LaIn2Al in P4/mmm / DFT-r2SCAN / N(E) within ~0.2 eV of E_F 0.487 states/eV per atom / ħω_p (directional average) 5.898 eV / ħω_p,ab 6.046 eV / free-carrier plasma energy in the c direction 5.591 eV / orientation-averaged ρλ product 12.08 10⁻¹⁶ Ω m² / resistivity–mean free path product in the basal plane 11.40 10⁻¹⁶ Ω m²
intermetallic PtRh2Al4 in Cmmm / mBEEF / N(E) within ~0.2 eV of E_F 0.305 states/eV per atom
AgCuN2 (silver copper nitride) in C2/m / DFT-PBEsol / N(E) within ~0.2 eV of E_F 0.526 states/eV per atom / avg. Fermi velocity v_F 3.431 10⁵ m/s / ħω_p (directional average) 4.312 eV / orientation-averaged ρλ product 11.24 10⁻¹⁶ Ω m²
Nb2W2Si3Ge in Pm / DFT-HSE06 / N(E) within ~0.2 eV of E_F 0.357 states/eV per atom
Rb3O4F in I4/mmm / MS-B86bl / N(E) within ~0.2 eV of E_F 1.746 states/eV per atom
intermetallic Mg3Y2Hf in P4/mmm / HISS+SOC / N(E) within ~0.2 eV of E_F 0.460 states/eV per atom
hexagonal iron germanide, -2.4% uniaxial strain along [1-100] / WC / N(E) within ~0.2 eV of E_F 0.791 states/eV per atom / DOS spin polarization near E_F -48.76 % / maximum local spin moment 1.583 μB [lab value: unstrained FeGe (P6/mmm): ordered moment = 1.6 μB (single crystal, for Fe, 4.2 K, single-crystal neutron diffraction)]
Tl2VF6 (thallium vanadium fluoride) in Fm-3m, +1.6% uniaxial strain along [111], other dimensions held / DFT-r2SCAN (remark: doubtful: the cells may be in different spin or electronic states, so their differences needn't come from the stated change) / N(E) within ~0.2 eV of E_F 0.593 states/eV per atom / maximum local spin moment 0.872 μB / strain energy per atom -8.104 meV per atom
Ti3Fe2Zn in P4/mmm, at 5 GPa / r2SCAN+rVV10 / N(E) within ~0.2 eV of E_F 0.328 states/eV per atom
intermetallic TiAuNiAl in F-43m / DFT-PBEsol / N(E) within ~0.2 eV of E_F 0.648 states/eV per atom / avg. Fermi velocity v_F 3.716 10⁵ m/s / G_VRH 25.69 GPa / isotropic Young's modulus in the Voigt–Reuss–Hill (VRH) scheme 73.32 GPa / second-order elastic constant C11 174.5 GPa / second-order elastic constant C12 164.2 GPa
Rh4Ti2SiGe in Cmmm / HISS / N(E) within ~0.2 eV of E_F 0.099 states/eV per atom
intermetallic InNiSn in P4_2/mmc / DFT-r2SCAN / N(E) within ~0.2 eV of E_F 0.404 states/eV per atom